Simulation summary

CrOCl, Se at the Cl position in a sheet, 25% Se-doped by DFT-HSE06 (remark: doubtful) => ionization potential 6.82 eV
trigonal YScAlN$_{3}$ (11$\bar{2}$0) (No. 156), slab thickness = 6.4 Å by DFT-PBEsol => ionization potential 3.41 eV
Ga2SeS (P-3m1), sheet, 4 layers by HSE06@PBE => ionization potential 6.02 eV
coloradoite (HgTe), (110) slab, slab thickness = 6.9 Å by MS2 => ionization potential 4.98 eV [lab value: HgTe (F-43m): ionisation energy = 5.5 eV (photoelectric threshold)]
orthorhombic ordered Ga$_{0.2}$Al$_{0.8}$As (100) (No. 44), slab thickness = 8.1 Å by DFT-r2SCAN => ionization potential 5.58 eV
1T-SnS$_{2}$, atomically thin sheet, layer count 4 by HSE06@PBE => ionization potential 7.18 eV [lab value: SnS2 (P-3m1): ionisation energy = 6.44 eV (single crystal, 300 K, slight surface contamination, possible band bending, XPS)]
rhombohedral GeCrTe$_{3}$ (No. 148), atomically thin sheet, layer count 2 by LDA+U => ionization potential 5.21 eV
monoclinic ZrS$_{2}$ (001) (No. 14), slab thickness = 6.2 Å by DFT-PBEsol => ionization potential 6.42 eV [lab value: ZrS2 (P-3m1): ionisation energy = 6.9 eV (single crystal, (001) face, photoemission threshold)]
SnPtTe4, (110) film, about 11 Å thick ({100} on the underlying cubic axes), with Hf for the outermost Pt by DFT-HSE06 => ionization potential 5.18 eV
rutile (TiO$_{2}$), (110) slab, slab thickness = 13.1 Å by DFT-PBE => ionization potential 7.36 eV [lab value: ionisation energy = 8.2 eV ((110) face)]
Mg2HgZn2Te5 (R3m), (11-20) surface, 4.5 Å film by DFT-PBE => ionization potential 5.56 eV
orthorhombic BaSiN$_{2}$ (001) (No. 64), slab thickness = 3.8 Å by HSE06@PBE => ionization potential 3.66 eV
WSeS, sheet by DFT-PBEsol (remark: doubtful) => ionization potential 5.25 eV
α-SnSe, atomically thin sheet, 1 layer thick by DFT-r2SCAN => ionization potential 4.60 eV [lab value: SnSe (orthorhombic (GeS-type, Pnma)): ionisation energy = 4.92 eV ((100) face, XPS secondary cut-off)]
monoclinic Cd$_{2}$Hg$_{3}$Se$_{2}$Te$_{3}$ (010) (No. 8), slab thickness = 9.2 Å by DFT-r2SCAN => ionization potential 5.44 eV
trigonal BaSrHgAs$_{2}$ (11$\bar{2}$0) (No. 156), slab thickness = 9.2 Å by DFT-PBEsol => ionization potential 3.88 eV